Simulation summary

crystal  symmetry  case  lab value  method  remark  result
LaPtGe₂Sn  I4mm  -  -  DFT (PBEsol)  -  bulk modulus B 98 GPa
AgRhPdZn  F4̄3m  -  -  PET-MAD-S 1.6 (machine-learned potential)  -  formation energy -0.2 eV per atom
tungsten triselenide (WSe₃)  Pm3̄m  under biaxial strain of +0.8% in the (001) plane  -  r2SCAN+SOC  -  average in-plane normal stress (+ tensile, − compressive) 1.245 GPa
HfRuRhGa  F-43m  +3% biaxial strain in the (001) plane  -  SCAN  -  mean atomic volume 15 Å^3/atom
TaCuAl  Imma  -  -  DFT (PBEsol)  -  density of states N(E) averaged over approximately EF ± 0.2 eV 0.517 states/eV per atom
BaB₂PbO₆  R3̄  under biaxial strain of +1% in the (101̄0) plane  -  r2SCAN meta-GGA  without LO-TO splitting  highest phonon wavenumber at q = 0 (without LO–TO splitting) 1209 cm^-1
TiRh2Al  P4/mmm  -  -  MS-PBEl  -  mean atomic volume 14 Å^3/atom
NaRbZnS₂  P3m1  -  -  DFT (PBEsol)  -  CBM effective mass 0.21 m₀
zinc-blende cadmium selenide  F4̄3m  under biaxial strain of -3% in the (110) plane  unstrained CdSe (zincblende, F-43m): band gap 1.7 eV (300 K)  r2SCAN meta-GGA  -  theoretical VBM–CBM gap 1.0 eV
In₃GaAl₂N₆  P3m1  under biaxial strain of -1.2% in the (0001) plane  -  HSE06 hybrid DFT  -  theoretical Eg (direct) 1.560 eV; energy difference ΔE with respect to the unstrained lattice 3.978 meV per atom; average in-plane normal stress (+ tensile, − compressive) -4.148 GPa
BaSrI₂Cl₂  R3m  -  -  HSE12  doubtful: the cell and its end members may not have kept one structure  ΔE_mix vs. R3̄m BaSrCl₄ and R3̄m BaSrI₄ 81.42 meV per atom
TiNb₂Mo₃  P4/mmm  -  -  r2SCAN+SOC  -  density of states N(E) averaged over approximately EF ± 0.2 eV 1.084 states/eV per atom
ZnCdHg₂SeTe₃  Pmm2  -  -  MACE-MPA-0 (machine-learned potential)  without LO-TO splitting  highest phonon wavenumber at q = 0 (without LO–TO splitting) 157 cm^-1
MgAg2SnS4  I-42m  -  -  SevenNet-l3i5 (machine-learned potential)  -  lowest q = 0 optical phonon frequency ν_opt (minus sign if imaginary) 44.52 cm^-1
CuInAl₃GaSe₈  R3m  -  -  SevenNet-0 (machine-learned potential)  -  bulk modulus B 70 GPa
Co₂Ge₂Si  P3̄m1  -  -  HISS  -  single-crystal elastic constant C33 343.7 GPa; single-crystal elastic constant C44 75.90 GPa; VRH Poisson's ratio 0.415; longitudinal wave speed cL in a polycrystal 5.528 km/s; transverse sound velocity vt of the polycrystalline aggregate 2.102 km/s; Debye temperature from elastic constants 307.6 K
V₃N  P6₃22  -  -  r2SCAN meta-GGA  -  formation energy -0.8 eV per atom
Na₂GeClBr₃  Immm  -  -  r2SCAN meta-GGA  -  theoretical VBM–CBM gap 1.2 eV
Sc₂InGaN₄  P3m1  ε_[0001] = +1.6%, uniaxial  -  vdW-DF-C09  -  theoretical Eg (direct) 1.385 eV
Mo₄SSe₅Te₂  Pm  -  -  r2SCAN+rVV10  doubtful  CBM effective mass 0.60 m₀
LaNiRuSn₂  I4̄m2  -  -  HSE06 hybrid DFT  -  mean atomic volume 21 Å^3/atom
Ta₃WMo₂  P4/mmm  -  -  SCAN  -  density of states N(E) averaged over approximately EF ± 0.2 eV 0.630 states/eV per atom
Ga3AlP4  Cm  -  -  PBE0  -  theoretical VBM–CBM gap 2.1 eV
RuPdSi2  P4/mmm  -  -  HSEsol  -  density of states N(E) averaged over approximately EF ± 0.2 eV 0.258 states/eV per atom; average Fermi velocity 7.429 10⁵ m/s
BaAg₂Sn₂  Fmmm  -  -  HSE12s  -  theoretical VBM–CBM gap 0.0 eV
SrNi2As2  I4/mmm  -  -  r2SCAN meta-GGA  -  formation energy -0.7 eV per atom
LaNi₄In  F4̄3m  -  -  HSE06 hybrid DFT  -  lowest q = 0 optical phonon frequency ν_opt (minus sign if imaginary) 91.13 cm^-1
AgHg₂BTe₄  I4̄  -  -  HSE06 hybrid DFT  -  theoretical VBM–CBM gap 0.6 eV
In4Al2AsPSb4  C2  at 2 GPa  -  r2SCAN meta-GGA  without LO-TO splitting  highest phonon wavenumber at q = 0 (without LO–TO splitting) 354 cm^-1
SbNS2Cl6  Immm  at 0.5 GPa  SbNS2Cl6 (Immm): a = 7.07, b = 7.976, c = 9.299 Å (diffraction, on the paper's own axes)  HSE06+D3  -  unit-cell parameter a 7.063 Å; b-axis length 7.930 Å; c lattice constant 9.307 Å; crystallographic density Dx 2.629 g/cm³; mean distance to the closest neighbouring atom 2.104 Å; shortest S nearest-neighbour distance 1.474 Å
CsRbSn₂O₃  R3̄m  -  -  GW (G₀W₀@HSE06)  -  theoretical VBM–CBM gap 2.5 eV
A15 Mo₃Al  Pm3̄n  -  -  HSE06 hybrid DFT  -  mean atomic volume 15 Å^3/atom